AlGa2O6Sc (R3) was studied in DFT-r2SCAN, where its theoretical widest gap near the Fermi level equals 4.798 eV and its theoretical gap between filled and empty levels equals 4.798 eV. Within DFT-PBEsol, the (100) surface of SrCu2Sb2 (P4/nmm) (4.5 Å film) is found to have a work function of 3.94 eV. The (010) surface of TaMo (Cmmm) (11.5 Å film) was studied in DFT-PBEsol, where its surface energy equals 2.82 J/m2. Within HSEsol, the (11-20) facet of ordered AlP0.2As0.8 (R3m) (8.0-Å-thick slab) is found to have a theoretical smallest direct gap of 2.125 eV. An Y-for-La substitution in hexagonal La2O3 (P-3m1) (1 out of 12) was studied in HSE06@PBE, where its theoretical widest gap near the Fermi level equals 5.654 eV and its theoretical gap between filled and empty levels equals 5.654 eV. In the lab, undoped La2O3 (P-3m1) shows a band gap of 5.4 eV (single crystal, optical absorption edge). Within DFT-r2SCAN, the (100) facet of CdSb2 (Pna21) (11.3-Å-thick slab) is found to have an ionization potential of 4.58 eV. Within DFT-r2SCAN, CaMg4O24PbS6 (P-3) is found to have a density of 3.382 g/cm³, a mean distance to the nearest neighbour of 1.584 Å, a lattice constant a of 8.357 Å, a lattice constant c of 7.476 Å, a mean distance from Ca to its 6 nearest neighbours of 2.360 Å and a mean distance from Pb to its 6 nearest neighbours of 2.560 Å. The (100) facet of CaGeLi2O4 (I-42m) (10.3-Å-thick slab) was studied in HSE06@PBE, where its ionization potential equals 8.37 eV. The (100) facet of insoluble anhydrite (CaO4S) (10.5-Å-thick slab) was studied in HSE06@PBE, where its theoretical band gap equals 7.47 eV. The (100) facet of BeCaGe2Zn (P4/nmm) (8.1-Å-thick slab) was studied in DFT-PBE (remark: doubtful: it includes the strain energy of another functional's geometry), where its surface energy equals 0.75 J/m2. Within DFT-r2SCAN, a two-dimensional crystal of ordered ZrSe1.5S0.5 (Cm) (thickness 1 layer) is found to have an electron effective mass of 0.39 m_e. Within DFT (LDA), the (100) surface of CsPbBr3 (I4/mcm) (4.0 Å film) is found to have a mean distance to the nearest neighbour of 2.984 Å, a distance between the film's outermost nuclei of 2.519 Å and a shortest distance between two atoms of 2.825 Å. The (010) surface of PtPdSi (C2/m) (7.9 Å film) was studied in DFT-PBEsol, where its density of states within about 0.2 eV of the Fermi level equals 0.542 states/eV per atom. Ge2S5Sc2 (P-3m1) was studied in DFT-r2SCAN (remark: doubtful: it includes the strain energy of another functional's geometry), where its formation energy equals -1.26 eV/atom. The (001) surface of MnGe (P213) (9.4 Å film) was studied in rSCAN (remark: doubtful), where its work function equals 4.43 eV. A sheet of 1T-HfSe2 (P-3m1) (4 layers) was studied in PBE+D3(BJ) (remark: doubtful), where its hole mass (harmonic mean over directions) equals 0.181 m_e. MgZn3O4 (Pm-3m) was studied in DFT-r2SCAN, where its highest zone-centre vibration of the computed cell equals 492.3 cm⁻¹ and its energy of mixing from ZnO and MgO in the Fm-3m structure equals -3.526 meV/atom. Within DFT-PBEsol, the (11-20) surface of GaAl4Sb5 (R3m) (6.5 Å film) is found to have a mean distance to the nearest neighbour of 2.663 Å, a distance between the film's outermost nuclei of 4.899 Å and a shortest distance between two atoms of 2.639 Å. A neutral N vacancy (next to 1 Al) in YGaAl2N4 (P3m1) (32-atom cell) was studied in DFT-PBE, where its theoretical widest gap near the Fermi level equals 0.876 eV and its theoretical gap between filled and empty levels equals 0.111 eV. A Sc-for-Al substitution (site 3 of 5) in Al5GaN6 (P3m1) (1 out of 20) was studied in HSEsol, where its theoretical widest gap near the Fermi level equals 4.744 eV and its theoretical gap between filled and empty levels equals 4.744 eV. Ca4ClF7 (P-43m) was studied in DFT-PBEsol, where its density equals 3.083 g/cm³, its mean distance to the nearest neighbour equals 2.390 Å, its lattice constant a equals 5.615 Å, its mean distance from F to its 4 nearest neighbours equals 2.416 Å and its mean distance from Cl to its 4 nearest neighbours equals 2.560 Å. Co3CuNi2 (P-3m1) was studied in WC, where its density of states within about 0.4 eV of the Fermi level equals 1.068 states/eV per atom, its spin polarisation near the Fermi level equals -60.55 % and its largest spin moment on one atom equals 1.653 μB. ordered Cs0.5K1.5Se2.5S0.5 (P1) was studied in DFT-HSE06 (remark: doubtful: it includes the strain energy of another functional's geometry), where its energy of mixing from CsK3Se6 and CsK3S6 in the Cm structure equals 3.170 meV/atom. Within DFT-PBE, Al3CuNi (P3m1) is found to have a density of states within about 0.4 eV of the Fermi level of 0.213 states/eV per atom. A two-dimensional crystal of Br2Pb (P63mc) (thickness 1 layer) was studied in r²SCAN+rVV10, where its electron effective mass equals 0.34 m_e. Within PBE+D3(BJ), In substituting for Mo in TaMoS4 (P-6m2) (1 in 4) is found to have a substitution energy of 4.80 eV. Within WC, ordered Al0.25Ga0.75N (P-43m) (remark: doubtful: it includes the strain energy of another functional's geometry) is found to have an energy of mixing from AlN and GaN in the F-43m structure of 0.960 meV/atom. Within DFT-r2SCAN, vacancy-ordered double perovskite Rb2SnBr6 (Fm-3m) is found to have a theoretical smallest direct gap of 1.672 eV. Within DFT-PBE, the (100) facet of AlAs2Ga2P (I-4m2) (4.0-Å-thick slab) is found to have an ionization potential of 5.29 eV. Within BLYP, a (10-10) slab of MoP (about 14 Å thick, with carbon in place of the outermost phosphorus) is found to have a theoretical band gap of 0.00 eV. ordered TaW0.5Mo0.5C2 (Amm2) was studied in DFT-r2SCAN, where its lattice constant a equals 2.972 Å, its lattice constant b equals 5.703 Å and its lattice constant c equals 10.31 Å. Within DFT-PBEsol, the (110) facet of zincblende InP (14.5-Å-thick slab) is found to have a surface energy of 0.68 J/m2. As measured, it has a surface energy of 0.86 J/m² ((110) face, fracture surface energy).